r²SCANh predicts that tetragonal Nb3Ir2PtAl2Sb (space group I-4m2) has an atomic volume of 18.7 Å^3/atom. r²SCAN gives tetragonal Re5Ge3 (space group I4/mcm) an atomic volume of 14.6 Å^3/atom. r²SCAN+rVV10 gives triclinic ordered Cs2NiTe2.5S0.5 (space group P1) an atomic volume of 36.1 Å^3/atom. r²SCAN gives orthorhombic AgB3O5 (space group Pna21) an atomic volume of 10.2 Å^3/atom. HSEsol gives BaSr7Zn8O16 (space group Pm) an atomic volume of 13.6 Å^3/atom. r²SCAN gives trigonal HfInB (space group P-3m1) an atomic volume of 16.3 Å^3/atom. HSE06+D3 gives orthorhombic Ba2AsF (space group Pnma) an atomic volume of 33.6 Å^3/atom. r²SCAN+rVV10 predicts that triclinic CuMg3AlTe5 (space group P1) has an atomic volume of 30.7 Å^3/atom. r²SCAN predicts that orthorhombic Sc8Zr4ReCo2InSi2 (space group Immm) has an atomic volume of 20.5 Å^3/atom. r²SCAN predicts that monoclinic ZnSc3GaAl2O10 (space group P21/c) has an atomic volume of 10.7 Å^3/atom. r²SCAN+rVV10 gives Cs6Ta5Nb(O2)F34 (space group P1) an atomic volume of 17.4 Å^3/atom. HSE06 predicts that orthorhombic Ca2In2O5 (space group Pnma) has an atomic volume of 14.2 Å^3/atom. As measured, BaRuO3 (R-3m) has a volume of 13.78 Å³/atom (diffraction). r²SCAN gives trigonal barium ruthenate (BaRuO3) (space group P321) an atomic volume of 14.6 Å^3/atom. r²SCAN predicts that tetragonal KCo2S2 (space group I4/mmm) has an atomic volume of 18.4 Å^3/atom. r²SCAN+U+rVV10 gives monoclinic cobalt(III) oxide (Co2O3) (space group C2/m) (treated as non-magnetic) an atomic volume of 9.1 Å^3/atom. r²SCAN+rVV10 predicts that monoclinic (H3O)Ti2O3(HF)F3·2H2O (space group P21) has an atomic volume of 9.2 Å^3/atom. r²SCAN+D4 gives monoclinic LaSbSe4 (space group P21/m) an atomic volume of 25.2 Å^3/atom. GGA-PBEsol predicts that CsRh4Ge3 (space group P4/mmm) has an atomic volume of 20.7 Å^3/atom. r²SCAN predicts that trigonal Li4Mg2SiTe2 (space group P-3m1) has an atomic volume of 22.3 Å^3/atom. r²SCAN predicts that trigonal LiMgHf2HgB7 (space group P-3m1) has an atomic volume of 11.1 Å^3/atom. r²SCAN predicts that SrNdAlGeO6 (space group P42/m) has an atomic volume of 10.8 Å^3/atom. Measurements on ScOF (P21/c) find a volume of 11.46 Å³/atom (diffraction). r²SCAN+rVV10 predicts that tetragonal scandium oxyfluoride (ScOF) (space group P4/mmm) has an atomic volume of 12.2 Å^3/atom. r²SCAN+U predicts that triclinic KFe4Si3O12 (space group P-1) has an atomic volume of 12.6 Å^3/atom. r²SCAN+rVV10 predicts that triclinic Li3MgBeAl7Sb4Te8 (space group P1) has an atomic volume of 29.1 Å^3/atom.